DFT results

Ti2MnFe3 intermetallic (P6_3/mmc, #194) | DFT (r2SCAN) | ΔH_f: -0.18 eV/atom
manganese iron germanide (MnFe5Ge3) (P-31m, #162) | DFT (r2SCAN) (remark: the magnetic order is undecided) | maximum local moment m_max: 3.43 μB | saturation magnetisation μ_0M_s: 1.16 T | Fermi-level spin polarization magnitude: 43 % | energetic preference for ferromagnetism over the lowest-lying alternative ordering: -18 meV per magnetic atom
Mg2Si5N8 (Cc, #9) | hybrid DFT (HSE06) | calculated min. direct gap: 4.78 eV | calculated density: 2.98 g cm⁻³ | energy relative to the most stable decomposition products: 52 meV atom⁻¹
copper mercury oxide (Cu2HgO4) (I4_1/a, #88) | DFT (r2SCAN) | magnetic moment: 0.00 μB/atom
silver bismuth telluride (AgBi4Te7) (P-3m1, #164) | HSE06+D3 | calculated electronic band gap: 0.00 eV
3C-SiC (F-43m, #216) | DFT (r2SCAN) | ΔH_f: -0.30 eV/atom [experiment: formation enthalpy -65.3 kJ/mol, or -0.338 eV/atom (β, cubic, 298 K)]
SmSbO4 (P-1, #2) | r2SCANh (remark: without LO-TO splitting) | highest phonon wavenumber at q = 0 (without LO–TO splitting): 791 1/cm
TaNb intermetallic (Pm-3m, #221), (211) slab | DFT (r2SCAN) | specific surface energy: 2.69 J/m²
IrAl5 intermetallic (I4/mcm, #140), wavelength: 633, thickness: 10 | r2SCAN, for the best-conducting or the mean polarisation (remark: above a zero of ε1 at 0.38 eV that is too damped to count) | energy of the lowest-lying plasmon mode for the most conducting or the mean polarization: 18.24 eV
cesium neodymium selenide (CsNd3Se4) (P6_3/mmc, #194) | r2SCAN+rVV10 | cell volume per atom: 30.0 A^3/atom
lead molybdenum oxide (Pb3MoO6) (C2/c, #15) | r2SCAN+rVV10 | ΔH_f: -1.69 eV/atom
Ho2O2Se (P-3m1), (01-11) surface | r2SCAN+rVV10 (remark: 4f levels left out) | ionization energy: 4.98 eV
hafnium manganese silicide (HfMnSi) (Pnma, #62), (013) slab | DFT (r2SCAN) | specific surface energy: 2.25 J/m²
Ca3As2P (P-62m), temperature: 300, mass of: P, mass: 74.9 | Boltzmann equation in r2SCAN+rVV10, with P's mass set to 74.9 | average lattice thermal conductivity at 300 K (BTE, r2SCAN) with the atomic mass of one element changed: 5.88 W m-1 K-1 | largest principal value of the r2SCAN BTE lattice thermal conductivity tensor at 300 K with the mass of one element artificially altered: 5.88 W m-1 K-1 | lattice thermal conductivity along the least conductive direction at 300 K (BTE, r2SCAN, one element's atomic mass modified): 5.87 W m-1 K-1 | κ_lat anisotropy ratio (max/min) at 300 K from the r2SCAN phonon BTE with mass substitution on a single element: 1.00 | isotopically pure average lattice thermal conductivity at 300 K (r2SCAN, BTE, one element's mass changed): 5.91 W m-1 K-1 | mean phonon Γ/ω at 300 K (r2SCAN BTE, atomic mass of one species altered): 1.24 %
orthorhombic BaCl2 (Pnma, #62) | optB86b-vdW | cell volume per atom: 28.8 A^3/atom [experiment: volume 29.24 Å³/atom (diffraction)]
Cs2HgGeTe4 (I-42m) | r2SCAN+rVV10 | lowest optical phonon frequency at Γ: 26 1/cm | highest optical phonon frequency for q → 0 including the nonanalytic term: 231 1/cm